First-principles data

As measured, FeAs (westerveldite, Pnma) has a formation enthalpy of -43.51 kJ/mol (298.15 K). Within AM05, iron arsenide (FeAs) [P63/mmc] (started as P63/mmc) (remark: doubtful: it includes the strain energy of another functional's geometry) is found to have a formation energy of -0.11 eV/atom. Within DFT (LDA), Y2PbSnO6 [R32] is found to have a calculated smallest direct gap of 1.208 eV. ZnGaPS [R3m] (-1.5% biaxial strain in the (0001) plane, other dimensions held) was studied in DFT-PBEsol, where its static dielectric constant equals 10.6. Within DFT (LDA), CuAu-I ordered GaInAs2 [P-4m2] (+1% biaxial strain in the (001) plane) is found to have an energy relative to the unstrained cell of 1.439 meV/atom and a mean in-plane stress, positive in tension of 0.916 GPa. Pd2CuSn [P21/m] was studied in PET-MAD-S 1.6 (machine-learned potential), where its bulk modulus equals 123 GPa. Within WC, Ni3Cu3Sn2 [Pm] is found to have a density of states within about 0.2 eV of the Fermi level of 0.485 states/eV per atom. KLaTa2O6 [P4/mmm] (on the lattice of KLaV2O6) was studied in DFT-PBE, where its mean distance to the nearest neighbour equals 2.082 Å and its mean distance from the Ta site to its 6 nearest neighbours equals 1.936 Å. Pt8GeSi7 [Pm] was studied in PET-OMat-S (machine-learned potential), where its volume equals 15.5 Å³/atom. BiNbN2Cl2 [Cmmm] was studied in RPBE, where its volume equals 19.7 Å³/atom. Within PBE+U, Sb2Cr4O11 [C2/m] is found to have a largest spin moment on one atom of 2.470 μB. In the lab, CuAlO2 (R-3m) shows a density of 5.104 g/cm³ (rhombohedral, X-ray) and a = 2.861, c = 16.974 Å (powder X-ray diffraction). delafossite CuAlO2 [R-3m] was studied in DFT-PBEsol, where its density equals 5.074 g/cm³, its mean distance to the nearest neighbour equals 1.878 Å, its lattice constant a equals 2.857 Å, its lattice constant c equals 17.01 Å and its mean distance from the Al site to its 6 nearest neighbours equals 1.913 Å. Within DFT-PBEsol, Cs2Sn2BrCl5 [I4/mmm] is found to have a formation energy of -1.46 eV/atom.